Simulation summary

Y2PbSnO6 (R-3) (on the lattice of La2PbSnO6) was studied in PBEsol, where its average nearest-neighbor distance equals 2.188 Å and its average nearest-neighbor distance at the 6-coordinate Y site equals 2.326 Å.
Pb3S2Se (No. 65) was studied in PET-OMAD-S (machine-learned potential), where its bulk modulus equals 52 GPa.
Within PBEsol, NaBO2 (sodium metaborate) (No. 14) (remark: doubtful) is found to have a hole effective mass (harmonic mean over directions) of 2.886 m₀.
Within PBE+D3(BJ), Ti2VSe3Te3 (No. 156) (at the lattice parameters of Hf2VSe3Te3) is found to have a magnetic moment of 0.1 Bohr magnetons per atom.
As measured, unstrained AlSb (F-43m) has an electronic permittivity of 10.24. AlSb (aluminum antimonide) (-1.6% [110] uniaxial strain) was studied in PBEsol, where its lowest ω_opt(Γ) (< 0 if imaginary) equals 311.7 cm-1 and its direction-averaged optical dielectric constant equals 11.80.
Cu2Tl2SSe3 (No. 5) was studied in PET-OMat-S (machine-learned potential), where its formation energy equals -0.2 eV/atom.
TaNb2P3 (No. 187) was studied in PET-OMat-S (machine-learned potential), where its lowest ω_opt(Γ) (< 0 if imaginary) equals 137.2 cm-1.
Within LDA, 2H-tungsten diselenide (No. 194) ((0001)-plane biaxial strain: +1%) is found to have a lowest ω_opt(Γ) (< 0 if imaginary) of 24.59 cm-1.
Na2NiO2 (No. 36) was studied in PBE, where its formation energy equals -1.2 eV/atom.
Within PBE+U, Mg2Fe9ZnO16 (No. 21) is found to have a formation energy of -1.9 eV/atom.
Experiment gives CsCuCl3 (P6122) a volume of 26.94 Å³/atom (diffraction). high-temperature hexagonal cesium copper trichloride was studied in PBE, where its average volume per atom equals 28 Å3/atom.
Co2Pd2Ni (No. 160) was studied in PET-OMat-S (machine-learned potential), where its C44 equals 61.38 GPa, its Poisson's ratio from the Hill-averaged bulk and shear moduli equals 0.320, its polycrystalline longitudinal sound velocity equals 5.303 km/s, its S-wave velocity of the polycrystalline material equals 2.727 km/s and its Debye temperature derived from elastic moduli equals 388.5 K.